DFT results

Crystal & Space group & Case & Theory & Remark & Result & measured \\
\hline
TiNbSi2 & Cmmm & +2.4% biaxial strain in the (001) plane, other dimensions held & PBEsol & - & computed band gap 0.0 eV & - \\
WReO6 & I4/mmm & - & MACE-MPA-0 (machine-learned potential) & - & volume 14 Å³/atom & - \\
Zr2W2C3 (zirconium tungsten carbide) & R3m, #160 & - & WC & doubtful: it includes the strain energy of another functional's geometry & energy of formation -0.6 eV/atom & - \\
3R-calcium disilicide & - & +2.4% biaxial strain parallel to (0001) & PBE & - & volume 23 Å³/atom & unstrained CaSi2 (P-3m1): volume = 22.25 Å³/atom (diffraction) \\
SnSi7 (tin silicide) & Pm, #6 & +1.5% biaxial strain parallel to (100) & PBE & - & volume 23 Å³/atom & - \\
PbTiO2S & P4/mmm & - & vdW-DF-cx & - & elastic constant C33 198.2 GPa; elastic constant C44 38.27 GPa; Poisson's ratio (Hill average) 0.275; longitudinal speed of sound in a polycrystal 5.671 km/s; transverse speed of sound in a polycrystal 3.161 km/s; elastic Debye temperature 422.7 K & - \\
Co2OS & P-4m2 & spins ferromagnetic & PBE+U & - & density of states within about 0.4 eV of the Fermi level 0.448 states/eV per atom; spin polarisation near the Fermi level -14.87 %; largest spin moment on one atom 2.053 μB & - \\
Pb2CuCdO4 (lead copper cadmium oxide) & P4/mmm, #123 & under 3 GPa & PBE & - & change in volume -4.131 % & - \\